We ran DFT (PBEsol) on CdHgZn2Te3Se (space group Cm) (remark: doubtful: the gap is so narrow that the bands may be inverted) and found that its mean electron effective mass is 0.03 electron masses.
When Hf2TiSe6 (space group R-3) is calculated with HSE06+D3(BJ), the elastic constant C33 is 61.39 GPa, the elastic constant C44 is 20.44 GPa and the Poisson's ratio (Hill average) is 0.199.
We ran DFT-LDA on Y2SiBr2 (space group R-3m) and found that its bulk modulus is 32 GPa.
We ran DFT (PBEsol) on MgZn4S3Se2 (space group R3m) and found that its bulk modulus is 67 GPa.
When Li2MgC2O6 (space group R-3m) is calculated with MACE-MPA-0 (machine-learned potential) (remark: without LO-TO splitting), the highest zone-center phonon frequency is 1413 cm⁻¹.
We ran TM on CoCu (space group Pm-3m) and found that its density of states within about 0.2 eV of the Fermi level is 0.870 states/eV per atom, its mean Fermi velocity is 3.408 10⁵ m/s, its spin polarisation near the Fermi level is -61.47 % and its largest spin moment on one atom is 1.534 μB.
We ran DFT (PBEsol) on HfSnO4 (space group C2/c) and found that its static dielectric constant is 22.8.
We ran r2SCAN meta-GGA on W4V2CN (space group P-3m1) (on the lattice of Ti4V2CN) and found that its theoretical band gap is 0.00 eV.
When SrMgAlNbO6 (space group F-43m) is calculated with r2SCAN meta-GGA, the theoretical band gap is 2.77 eV.
We ran DFT (PBEsol) on MgY4Se7 (space group Cm) (+3% uniaxial strain along [010], other dimensions held) (remark: doubtful) and found that its mean electronic relative permittivity is 8.472 and its long-wavelength refractive index (mean over directions) is 2.911.
We ran r2SCAN meta-GGA on RuBiSe (space group P21/c) and found that its mean distance from the Bi site to its 4 nearest neighbours is 2.776 Å.
When L12 TaRh3 (+2.4% uniaxial strain along [001]) is calculated with PET-OMAD-S (machine-learned potential) (remark: without LO-TO splitting), the highest zone-center phonon frequency is 222 cm⁻¹.
We ran MACE-MPA-0 (machine-learned potential) on rutile VO2 (space group P42/mnm) and found that its volume is 10.3 Å³ per atom. In the lab, it shows a volume of 9.77 Å³/atom (diffraction).
We ran DFT (PBEsol) on InAlPAs (space group P222_1) and found that its bulk modulus is 70 GPa.
When BaGe2Te3 (space group P-3m1) is calculated with DFT (PBEsol), the mean electron effective mass is 0.17 electron masses.
We ran r2SCAN meta-GGA on CoNbO3 (space group R-3) (remark: not the ground state) and found that its mean electron effective mass is 2.62 electron masses.
We ran MACE-MPA-0 (machine-learned potential) on Rb2MnI4 (space group I4/mmm) and found that its bulk modulus is 15 GPa.
We ran rVV10 on ZrSe2Br2 (space group C2/m) and found that its bulk modulus is 26 GPa.
We ran Tersoff (force field) on 4H-SiC (space group P63mc) (+1% biaxial strain in the (10-10) plane) and found that its energy relative to the unstrained cell is 3.552 meV/atom and its mean in-plane stress, positive in tension is 5.543 GPa.
When NaKTa2S4 (space group P-3m1) is calculated with PET-MAD-S 1.6 (machine-learned potential), the formation energy is -1.39 eV per atom.
We ran DD-PBE0 on Na2CaGeCl6 (space group R3) and found that its theoretical band gap is 6.28 eV.
We ran r2SCAN meta-GGA on NaAu (sodium auride) (space group Fm-3m) and found that its volume is 25.7 Å³ per atom.
When Cd4Hg3S6Se (space group R3m) (at 1 GPa) is calculated with PET-OMat-S (machine-learned potential), the volume is 26.5 Å³ per atom.
We ran HSE06 hybrid DFT on ZrSnSi2CGe3 (space group Cm) and found that its density of states within about 0.2 eV of the Fermi level is 0.079 states/eV per atom.
When Mn3ZnC (space group Pm-3m) is calculated with HISS, the volume is 13.7 Å³ per atom.
When InSbTeO6 (space group P312) is calculated with MACE-MPA-0 (machine-learned potential) (remark: without LO-TO splitting), the highest zone-center phonon frequency is 637 cm⁻¹.
We ran HSE06 hybrid DFT on SrTiP2O8 (space group P-3) and found that its bulk modulus is 46 GPa.
We ran HSE06 hybrid DFT on Ti6PdSb (space group Pm-3) (remark: doubtful: it includes the strain energy of another functional's geometry) and found that its formation energy is -0.40 eV per atom.
We ran SCAN on NbW3Si8 (space group Pmmm) and found that its density of states within about 0.4 eV of the Fermi level is 0.203 states/eV per atom.
We ran vdW-DF-C09 on TiTaNbRu3 (space group P4mm) and found that its density of states within about 0.2 eV of the Fermi level is 0.791 states/eV per atom.
When B2 CoHf (space group Pm-3m) is calculated with DFT (PBEsol), the net magnetic moment is 0.22 μB per atom.
When chalcopyrite lithium indium disulfide is calculated with PET-OMat-S+D3(BJ) (machine-learned potential), the shear modulus (Hill average) is 16.81 GPa, the Young's modulus (Hill average) is 44.49 GPa, the elastic constant C11 is 52.84 GPa, the elastic constant C12 is 33.58 GPa, the elastic constant C13 is 36.97 GPa and the elastic constant C33 is 59.05 GPa.